LuMgNO in P4/mmm by r²SCAN → E_form -2.42 eV/atom
CsRbO in F-43m by PBEsol → B_0 26 GPa
Cd2Ge2AsP3 in C2 by PET-MAD-S 1.6 (machine-learned potential) → average volume per atom 23.1 Å^3/atom
ThCd₂S₄ in Cmmm by DD-RSH-CAM+SOC → computed minimum vertical band gap 1.621 eV
Si₅C in P3m1, constrained to the Ge₅C lattice by PBEsol → average DOS within approximately ±0.2 eV of the Fermi level 0.070 states/eV per atom
AlAuHf in F-43m, (001) biaxial strain, ε = +1% by r²SCAN → computed minimum vertical band gap 0.925 eV
3R-niobium disulfide by optB88-vdW → lowest Γ-point phonon frequency excluding acoustic modes (imaginary reported as negative) 207.6 cm^-1
Cd7S4TeSe2 in Cm by r²SCAN (remark: without LO-TO splitting) → highest-frequency Γ mode without LO–TO splitting 286 cm^-1
Y5Ge2O12 in C2/m by HSE06 → computed bandgap 0.00 eV
Ba₄AsBiO in I4mm by r²SCAN → CBM effective mass 0.25 m₀
Y₃PBi₂ in P-3m1 by MS-PBEl → computed bandgap 0.00 eV
Pt₃Ir in Cmmm by PBEsol → average DOS within approximately ±0.2 eV of the Fermi level 1.572 states/eV per atom, mean Fermi speed 3.479 10⁵ m/s, free-carrier plasma energy averaged over all directions 7.341 eV, direction-averaged ρλ 4.446 10⁻¹⁶ Ω m²
zirconium disilicide (ZrSi₂) in Cmcm, uniaxially strained by +3% along [100], zero transverse strain by MS-B86bl → computed bandgap 0.00 eV; vs experiment: unstrained ZrSi2 (Cmcm): band gap = 0 eV (metallic, no gap)
AuNaI₂ in P6₃/mmc by r²SCAN → ε_∞ (isotropic average) 3.300, long-wavelength index of refraction (isotropic average) 1.817, birefringence Δn (n_e − n_o) 0.459
Ga₅InN₄As₂ in P1 by PBEsol → average DOS within approximately ±0.4 eV of the Fermi level 0.048 states/eV per atom, Voigt–Reuss–Hill shear modulus 63.01 GPa, E_Hill 161.3 GPa, highest Γ-point phonon frequency of the simulation cell 592.0 cm^-1, E_mix (ref. In₃N₂As and Ga₃N₂As, both Imm2) 3.554 meV atom⁻¹, Voigt-Reuss-Hill Poisson ratio ν_VRH 0.280
Lu₄Ba₃O₉ in R32 by HSE06 → E_form -3.29 eV/atom
antifluorite lithium oxide by PBEsol (remark: without LO-TO splitting) → highest-frequency Γ mode without LO–TO splitting 537 cm^-1; vs experiment: highest zone-centre phonon = 520 cm⁻¹ (antifluorite, powder, Raman spectroscopy)
Mg2SnO4 in Cmc21 by rigid-ion Morse (force field) → average volume per atom 10.8 Å^3/atom
thorium nitride fluoride (ThNF) in R-3m, (0001) biaxial strain, ε = +2.25% by HSE06 → computed minimum vertical band gap 3.307 eV, strain-induced change in total energy 13.00 meV atom⁻¹, average in-plane stress (tensile positive) 5.700 GPa; vs experiment: unstrained ThNF (R-3m): band gap = 3.0 eV (approximate experimental value)
TaMo4W in Amm2 by PBEsol → longitudinal acoustic velocity (polycrystalline average) 5.816 km/s, transverse elastic wave velocity in the polycrystal 3.106 km/s, Debye temperature from elastic constants 412.4 K
GaAl₃Mn₂Ti₂ in I4mm by MACE-MPA-0 (machine-learned potential) → Voigt–Reuss–Hill shear modulus 69.15 GPa, E_Hill 175.4 GPa, highest Γ-point phonon frequency of the simulation cell 299.0 cm^-1, E_mix (ref. TiMnAl₂ and TiMnGa₂, both P4/mmm) -2.061 meV atom⁻¹, Voigt-Reuss-Hill Poisson ratio ν_VRH 0.269, longitudinal acoustic velocity (polycrystalline average) 6.620 km/s
RuO2 in Pa-3 by r²SCAN+rVV10 → average volume per atom 9.4 Å^3/atom; vs experiment: RuO2 (P42/mnm): volume = 10.46 Å³/atom (diffraction)
BeCu2BrCl3 in Cm by HSE06 → shortest Be–X distance (X in the first shell) 2.020 angstrom, maximum first-shell bond length around beryllium 2.206 angstrom
Al₃Pd₂Sr in P6/mmm by HSE06 → elastic modulus C33 168.6 GPa, elastic modulus C44 50.79 GPa, Voigt-Reuss-Hill Poisson ratio ν_VRH 0.288, longitudinal acoustic velocity (polycrystalline average) 5.245 km/s, transverse elastic wave velocity in the polycrystal 2.863 km/s, Debye temperature from elastic constants 356.6 K
Al₃Ag₂LiTe₆ in P31m by PBEsol (remark: doubtful) → ε_∞ (isotropic average) 12.94, long-wavelength index of refraction (isotropic average) 3.597
PtS in P42/mmc, +0.75% shear strain between [001] and [100] by GFN1-xTB (tight binding) (remark: doubtful: it relaxed to a cell whose proportions differ from the given one's by over 8%) → computed bandgap 0.00 eV; vs experiment: unstrained PtS (P42/mmc): optical gap = 0.8 eV (300 K, direct)
rock salt gallium telluride, (001) biaxial strain, ε = +2.25% by optPBE-vdW → average volume per atom 27.4 Å^3/atom; vs experiment: unstrained GaTe (C2/m): volume = 29.94 Å³/atom (diffraction)
Ta2SiC in Immm by HSE06 (remark: without LO-TO splitting) → highest-frequency Γ mode without LO–TO splitting 779 cm^-1
Na₅F₄Br in I4/m by PBEsol → elastic modulus C11 70.44 GPa, elastic modulus C12 28.52 GPa, elastic modulus C13 15.16 GPa, elastic modulus C33 62.76 GPa, elastic modulus C44 0.08 GPa, highest Γ-point phonon frequency of the simulation cell 345.1 cm^-1
AlCuNiTa in F-43m, constrained to the TaIrCuAl lattice by HSE06 → largest atomic spin magnetic moment 0.000 Bohr magnetons
Al2B5N6P in R3m, -1.5% biaxial strain in the (0001) plane by GFN1-xTB (tight binding) → computed bandgap 0.00 eV
Ti₃NbCN₃ in P3m1 by r²SCAN+D3(BJ)-ATM → average volume per atom 10.2 Å^3/atom